Calculated properties

Calculations on orthorhombic Fe2ErSiC [Cmcm, No. 63] with GGA-PBE yield an atomic volume of 12.9 Å³ per atom.
Calculations on NbReS2Te2 [Pmn21] (-1.2% biaxial strain in the (001) plane) with r2SCAN+D3(BJ) yield an atomic volume of 21.9 Å³ per atom.
With PBE+U, we obtain for rhombohedral Cr3CuCs2F12 [R-3m, No. 166] an atomic volume of 16.6 Å³ per atom.
Calculations on cubic NbHfLaKO6 [F-43m, No. 216] with PET-MAD-S 1.6 (machine-learned potential) yield an atomic volume of 13.4 Å³ per atom.
With PET-OMat-S (machine-learned potential), we obtain for orthorhombic manganese metal (Mn) [Fmmm, No. 69] (external pressure of 5 GPa) an atomic volume of 10.8 Å³ per atom. Experimentally, Mn (I-43m) at ambient pressure has a volume of 12.20 Å³/atom (diffraction).
With MACE-MPA-0+D3(BJ) (machine-learned potential), we obtain for monoclinic SnMg2SiN4 [C2, No. 5] (external pressure of 8 GPa) an atomic volume of 11.7 Å³ per atom.
With GGA-PBEsol, we obtain for monoclinic Ge15Si [Pm, No. 6] an atomic volume of 22.7 Å³ per atom.
With MACE-MPA-0+D3(BJ) (machine-learned potential), we obtain for O3-sodium cobalt oxide [R-3m, No. 166] an atomic volume of 9.6 Å³ per atom.
With PBEsol+D3(BJ), we obtain for rhombohedral potassium lutetium sulfide (KLuS2) [R-3m, No. 166] ((10-10) biaxial strain, ε = +3%) an atomic volume of 23.9 Å³ per atom. When unstrained KLuS2 (R-3m) is measured, the volume is 24.61 Å³/atom (301 K, diffraction).
With GGA-PBE, we obtain for tetragonal Au3In3N2Bi2 [P4mm, No. 99] an atomic volume of 22.2 Å³ per atom.
Calculations on orthorhombic HgAuGe8 [C222, No. 21] with GGA-PBE yield an atomic volume of 20.5 Å³ per atom.
With GGA-PBE, we obtain for tetragonal AgZnPt2 [P4/mmm, No. 123] ((001) biaxial strain, ε = -2%) an atomic volume of 15.5 Å³ per atom.
Calculations on EuSrTi2O6 [I-42m] (-1% biaxial strain in the (100) plane) with GGA-PBEsol yield an atomic volume of 11.5 Å³ per atom.
With PET-OMat-S+D3(BJ) (machine-learned potential), we obtain for monoclinic Bi3Sb3Se4Te5 [Cm, No. 8] an atomic volume of 30.6 Å³ per atom.
Calculations on orthorhombic CuAgAs2S2 [Pmn21, No. 31] with PET-OMat-S (machine-learned potential) yield an atomic volume of 21.8 Å³ per atom.
Calculations on rhombohedral AlBN2 [R3m, No. 160] with PET-MAD-S 1.6 (machine-learned potential) yield an atomic volume of 8.2 Å³ per atom.
With GGA-PBE, we obtain for niccolite (nickel arsenide) (uniaxial [11-20] strain of +0.75%) an atomic volume of 14.6 Å³ per atom. As measured, unstrained NiAs (P63/mmc) has a volume of 14.07 Å³/atom (diffraction).
Calculations on cubic PdCo3Fe4 [Im-3m, No. 229] with LDA yield an atomic volume of 11.3 Å³ per atom.
Calculations on tetragonal Zn2PbGe2 [I4/mmm, No. 139] with GGA-PBEsol yield an atomic volume of 19.9 Å³ per atom.
Calculations on ReSeTe [P-6m2] with PBE+D3(BJ) yield an atomic volume of 21.6 Å³ per atom.
Calculations on orthorhombic NbVO4 [Cmmm, No. 65] with PET-OMat-S (machine-learned potential) yield an atomic volume of 11.6 Å³ per atom.
With PET-OMat-S (machine-learned potential), we obtain for Hg2SSe [P3m1] (-0.75% biaxial strain in the (0001) plane) an atomic volume of 28.7 Å³ per atom.
With r²SCAN, we obtain for orthorhombic Sn2PbBaO6 [Amm2, No. 38] ((001) biaxial strain, ε = +0.5%) an atomic volume of 14.0 Å³ per atom.
Calculations on zinc-blende mercuric selenide with LDA yield an atomic volume of 28.4 Å³ per atom. Measurements on it find a volume of 28.07 Å³/atom (diffraction).